LDA run on ordered In0.25Al0.75P [Amm2], at 3 GPa finished: calculated smallest direct gap = 1.291 eV
N12 run on Hf2N2S [P-3m1], +1.5% uniaxial strain along [0001] finished: calculated smallest direct gap = 2.016 eV
M06-2X run on Li2MgHgF6 [R3], +3% uniaxial strain along [0001] finished: calculated smallest direct gap = 8.657 eV
HSE06 run on otavite (CCdO3) [R-3c], at 1.5 GPa finished: calculated smallest direct gap = 5.389 eV
RS-DDH run on ordered Sc0.6In0.2Al0.2N [I4mm] finished: calculated smallest direct gap = 1.314 eV
HSEsol run on Br6Rb2Se [Fm-3m], on the lattice of Rb2SeCl6 finished: calculated smallest direct gap = 2.629 eV
r2SCAN run on AlN6Sc5 [Pmmm] finished: calculated smallest direct gap = 0.567 eV
DD-r²SCANH run on ZnSiN2 [I-42d], -1% biaxial strain in the (001) plane finished: calculated smallest direct gap = 5.482 eV
PBEsol run on Ga2STe2 [Imm2], at 6 GPa finished: calculated smallest direct gap = 0.840 eV
sX-LDA run on ordered Cd0.5Hg0.5Se0.5Te0.5 [Pm] finished: calculated smallest direct gap = 0.323 eV
HSE06 run on AuI2In [C2/m], -0.5% uniaxial strain along [100] finished: calculated smallest direct gap = 1.985 eV, energy relative to the unstrained cell = 0.006 meV/atom, uniaxial stress, positive in tension = -0.011 GPa
LDA run on Ba2LaTaO6 [C2/m] finished: calculated smallest direct gap = 3.680 eV
WC run on ordered CaS0.5Se0.5 [R-3m], +1.5% biaxial strain in the (0001) plane, other dimensions held finished: calculated smallest direct gap = 2.879 eV
QSGW run on BiKMg [P4/nmm], at 4 GPa finished: calculated smallest direct gap = 1.803 eV; vs observed: BiKMg (P4/nmm) at ambient pressure: band gap = 0.02 eV (single crystal, 5.2 K, scanning tunnelling spectroscopy)
HSE06 run on Be3CdS3Se [Pmm2], +3% uniaxial strain along [100] finished: calculated smallest direct gap = 3.484 eV, energy relative to the unstrained cell = 5.717 meV/atom, uniaxial stress, positive in tension = 3.448 GPa
HSE06 run on tetragonal SrC2 [I4/mmm], -3% biaxial strain in the (001) plane finished: calculated smallest direct gap = 3.635 eV, energy relative to the unstrained cell = 13.75 meV/atom, mean in-plane stress, positive in tension = -4.084 GPa